rMS-RPBEl gives Nb3V2W3 [Cmmm] a volume of 15.9 A^3/atom.
PBEsol predicts that Ga<sub>4</sub>GeLaRhSi [P4mm] has a volume of 18.3 A^3/atom.
PBEsol gives Li<sub>3</sub>O<sub>4</sub>V [P2/c] a volume of 8.3 A^3/atom. In experiments on Li3O4V (Pmn21), the volume is 10.65 Å³/atom (diffraction).
PBEsol predicts that ZnIn2GeN4 [I-42m] has a volume of 13.3 A^3/atom.
r2SCAN+rVV10 predicts that ordered CoSeBr<sub>0.5</sub>Cl<sub>0.5</sub> [P-1] has a volume of 19.8 A^3/atom.
r²SCAN gives ordered Cs<sub>0.8</sub>K<sub>0.2</sub>Au [P4/mmm] a volume of 37.2 A^3/atom.
PBEsol predicts that CoPtAl2 [P4/mmm] has a volume of 12.9 A^3/atom.
PET-OMat-S (machine-learned potential) gives Co<sub>5</sub>Cr<sub>3</sub> [Cmmm] a volume of 10.7 A^3/atom.
PBEsol predicts that IrSrZn<sub>2</sub> [R-3m] has a volume of 21.1 A^3/atom.
PBEsol predicts that MgCd2Zn5O8 [Pm] has a volume of 12.8 A^3/atom.
r2SCAN+SOC gives Ti6CuTeSe [P-6] a volume of 16.7 A^3/atom.
PET-OMAD-S (machine-learned potential) gives Au3Ag2In [P2/m] (remark: doubtful) a volume of 17.5 A^3/atom.